As2CaMgRb2 (P-4m2); DFT (PBEsol) (remark: doubtful); static dielectric constant: 12.1
C3CdN6Sr2 (C2/m); DFT (PBEsol); static dielectric constant: 9.5
fergusonite LuNbO4 (C2/c); DFT (r2SCAN); static dielectric constant: 20.0; vs measured: static permittivity = 17.4 (ceramic, microwave frequency (GHz))
Al4O8Ti (C2/m); DFT (PBEsol); static dielectric constant: 26.8
S4SiTi (I41/amd); DFT (r2SCAN) (remark: doubtful); static dielectric constant: 21.0
CaWO4 (P2/c), +1.6% biaxial strain in the (100) plane; DFT (PBEsol); static dielectric constant: 14.3; vs measured: unstrained CaWO4 (I41/a): static permittivity = 10 (ceramic, microwave frequency, sintered 1150 C)
AgBaS2ScSe (Cmcm); DFT (PBEsol) (remark: doubtful); static dielectric constant: 27.0
Cl2ILi (P63/mmc); DFT (PBEsol) (remark: doubtful); static dielectric constant: 12.0
AlCaHSn (P3m1); DFT (PBEsol) (remark: doubtful); static dielectric constant: 27.2
Cs2IN3 (P4/mbm); DFT (PBEsol); static dielectric constant: 6.7
LaO8V2Y (I-4m2), P = 12 GPa; DFT (r2SCAN); static dielectric constant: 10.3
BeBrI3Na2 (Cm); DFT (PBEsol); static dielectric constant: 6.9
LaN2OTa (Pmc21); DFT (PBEsol); static dielectric constant: 89.1; vs measured: LaN2OTa (alloy, C2/m): static permittivity = 200
Cs5F4I (C2/m); DFT (PBEsol); static dielectric constant: 8.9
ordered Zn0.25Mg0.75S0.75Se0.25 (R3m), using the CdMg3S3Se cell parameters; DFT (PBEsol); static dielectric constant: 8.3
BeCdZn2Se4 (R3m); DFT (PBEsol) (remark: doubtful); static dielectric constant: 10.2